1. zincblende GaN (110), 4.8 Å thick film: vdW-DF-cx ionisation energy 5.7 eV; vs lab value: GaN (P63mc): ionisation energy 7.5 eV (p-type; sum of electron affinity and band gap)
2. Mg4O8SiTi (P3m1), F-on-O substitution (F(O)) (site 1 of 4), with 4.17% fluorine: PBEsol+U total spin magnetic moment of the cell 0.938 Bohr magnetons, maximum local spin moment 0.798 Bohr magnetons
3. As2Pd2Sr (I4/mmm), neutral vacant Sr site (Va(Sr)), 25-atom supercell: GGA-PBEsol electronic density of states near the Fermi level (within about 0.4 eV) 0.511 states/eV per atom
4. ferroelectric NNaO2 (010), 13.5 Å thick film: GGA-PBEsol calculated band gap 1.9 eV; vs lab value: bulk NNaO2 (Imm2): optical gap 3.22 eV (77 K, optical absorption onset)
5. TaW3Ag (Cm): GGA-PBEsol ΔH_f 0.3 eV atom⁻¹
6. Mg5CdO6 (C2/m), (100) surface, 4.6 Å film: DFT-LDA WF 4.3 eV
7. c-Na3S4Sb (001), 10.7 Å thick film: HSE06@PBE ionisation energy 7.0 eV
8. H2LaNiSn (11-20) (P63/mmc), 6.7 Å thick film: GGA-PBE electronic density of states near the Fermi level (within about 0.2 eV) 0.614 states/eV per atom
9. C2Hf3N2Ti (110) (P4mm), 11.4 Å thick film: r2SCAN meta-GGA WF 2.9 eV
10. Al3GaPSb3 (010) (Cm), 6.3 Å thick film: PW91 conduction band minimum below the vacuum level 4.8 eV
11. BiSbSe3 (R3m), sheet, 1 layer: HSE06 hybrid DFT (remark: doubtful) ionisation energy 6.0 eV
12. MnS (R-3m), As-on-S substitution (As(S)), substituted fraction x = 1/14: GGA-PBEsol (remark: doubtful) total spin magnetic moment of the cell 0.006 Bohr magnetons, maximum local spin moment 4.464 Bohr magnetons
13. Ge2SiSn (Pm), neutral Si interstitial (Si(i)), 24-atom supercell: PW91 electronic density of states near the Fermi level (within about 0.4 eV) 0.159 states/eV per atom
14. orthorhombic GeSe, two-dimensional crystal, layer count 3: HSE06@PBE conduction band minimum below the vacuum level 3.4 eV; vs lab value: GeSe (Pnma): electron affinity 4.27 eV (ionisation energy less the band gap)
15. Cl2I2MnNi (Cm), two-dimensional crystal, 1-layer slab: DFT-LDA net magnetization 1.1 μ_B/atom
16. S2Se4Sn3 (R3), two-dimensional crystal, layer count 2: PBE+D3(BJ) energy of cleavage 0.4 J/m^2
17. O5Ta2 (Cmmm): GGA-PBE ΔH_f -2.9 eV atom⁻¹; vs lab value: O5Ta2 (phase not stated): formation enthalpy -489 kcal/mol (298 K)
18. NaNb2O5 (Cmmm): SevenNet-l3i5 (machine-learned potential) V/N 13 Å³ per atom
19. Pt3Rh (Pm-3m): GGA-PBE (remark: doubtful) enthalpy of mixing ΔH_mix with respect to pure Fm-3m rhodium and Fm-3m platinum -11.80 meV per atom
20. CoFe2Rh (110) (Fm-3m), 4.1 Å thick film: GGA-PBEsol average nearest-neighbor distance 2.406 angstrom, slab thickness d between the centres of the outermost atoms 2.076 angstrom, minimum distance between any two atoms 2.388 angstrom
21. β-GaSe (P63/mmc), two-dimensional crystal, 1-layer slab: DFT-LDA m_h* (harmonic average over directions) 3.009 m₀
22. Al2CoNi (001) (P21), 18.3 Å thick film: r2SCAN meta-GGA electronic density of states near the Fermi level (within about 0.2 eV) 0.661 states/eV per atom
23. CdHgTe2 (R3m), Ga substituting for Hg, 1 in 7: r2SCAN meta-GGA (remark: doubtful) substitutional energy 0.0 eV
24. GeSi2 (P3m1), P-on-Si substitution (P(Si)) (next to 4 Si), substituted fraction x = 1/16: HSE06 hybrid DFT (remark: doubtful) calculated max. energy gap near E_F 0.560 eV, total spin magnetic moment of the cell 0.500 Bohr magnetons, maximum local spin moment 0.007 Bohr magnetons
25. arsenopyrite (AsFeS), (001) slab, 8.0 Å thick film: LAK (remark: doubtful) WF 4.9 eV
26. WC-type NNb (11-20), 7.3 Å thick film: GGA-PBE (remark: doubtful: it includes the strain energy of another functional's geometry) surface energy γ 2.9 J/m^2
27. PdS3Se3Ta2 (Cm), two-dimensional crystal, 1-layer slab: PBE+D3(BJ) (remark: doubtful) WF 5.2 eV
28. Hf4ZnSn (C2/m), (010) surface, 7.3 Å film: PET-OMat-S (machine-learned potential) surface energy γ 1.7 J/m^2
29. Al2O8TaV (Cm), neutral vacant O site (Va(O)) (site 5 of 8), 36-atom supercell: GGA-PBEsol total spin magnetic moment of the cell 2 Bohr magnetons
30. STeW (R3m): PBE+D3(BJ) calculated direct band gap 1.426 eV
31. GeSi3O8 (Cmmm), neutral Si vacancy (site 1 of 2), 24-atom cell: GGA-PBE mean outward relaxation of the nearest neighbours around the defect 0.125 angstrom, maximum displacement of a host atom from its unrelaxed position 0.173 angstrom
32. GeSi2N4 (Cc), neutral N interstitial, 28-atom cell, from the pure elements: WC (remark: doubtful: it includes the strain energy of another functional's geometry) defect formation energy 4.1 eV